Computed values

* Mn3Pd5 (P2/m): GGA-PBEsol volume 14 Å³ per atom
* tetragonal FeRuTiHf (P4mm, no. 99): GGA-PBEsol volume 14 Å³ per atom
* tetragonal GaCo8 (I4/mmm, no. 139): GAM volume 11 Å³ per atom
* rhombohedral GaInZn3Se6 (R3, no. 146): SevenNet-0 (machine-learned potential) volume 26 Å³ per atom
* Hg3Zn3SSe5 (P3m1), +1.2% biaxial strain in the (0001) plane: MACE-MPA-0 (machine-learned potential) volume 27 Å³ per atom
* trigonal Hf6NO (P-3, no. 147): PET-MAD-S 1.6 (machine-learned potential) volume 17 Å³ per atom
* tetragonal SnNiPd2 (P4/mmm, no. 123): r2SCAN meta-GGA volume 15 Å³ per atom
* TiRuAl2 (F-43m): GGA-PBEsol volume 14 Å³ per atom
* trigonal Ga3Mn2 (P-3m1, no. 164), spins ferromagnetic: GGA-PBEsol volume 14 Å³ per atom
* CeGa (Pm-3m): PET-OMat-S (machine-learned potential) volume 24 Å³ per atom
* monoclinic Pd8Si2Bi (C2/m, no. 12): SevenNet-0 (machine-learned potential) (remark: doubtful: it relaxed to a cell whose proportions differ from the given one's by over 8%) volume 16 Å³ per atom
* monoclinic AlIn5P6 (Pm, no. 6), +1.5% biaxial strain in the (010) plane: r2SCAN meta-GGA volume 25 Å³ per atom
* tetragonal Al5Ni3IrRu (P4mm, no. 99): GGA-PBEsol volume 12 Å³ per atom
* Heusler AlCu2Ti, +2.4% biaxial strain in the (111) plane: r2SCAN meta-GGA volume 14 Å³ per atom [expt.: unstrained AlCu2Ti (Fm-3m): volume = 13.66 Å³/atom (diffraction)]
* SC16 GaAs (Pa-3), -4.5% uniaxial strain along [111]: Tersoff (force field) volume 20 Å³ per atom [expt.: unstrained GaAs (F-43m): volume = 22.59 Å³/atom (diffraction)]
* tetragonal MoZr4N4 (I4/m, no. 87): PET-OMAD-S (machine-learned potential) volume 12 Å³ per atom
* B3 HfN: r2SCAN meta-GGA volume 15 Å³ per atom [expt.: HfN (Fm-3m): volume = 11.53 Å³/atom (diffraction)]
* VCu3 (Fm-3m): PET-OMat-S (machine-learned potential) volume 12 Å³ per atom
* triclinic C7H5NS5 (P-1, no. 2): rVV10 volume 14 Å³ per atom
* Au2SnBi (P3m1): GGA-PBEsol volume 24 Å³ per atom
* orthorhombic NiPtFe3Mn (Pmm2, no. 25), at 7.5 GPa: r2SCAN meta-GGA (remark: doubtful) volume 12 Å³ per atom
* Cd3Zn4SSe6 (Cm), -0.75% uniaxial strain along [010]: PET-OMat-S (machine-learned potential) volume 26 Å³ per atom
* BaHgIn (C2/m): PET-OMat-S (machine-learned potential) volume 33 Å³ per atom
* trigonal TaZr2Hf3N6 (P3m1, no. 156): HISS volume 11 Å³ per atom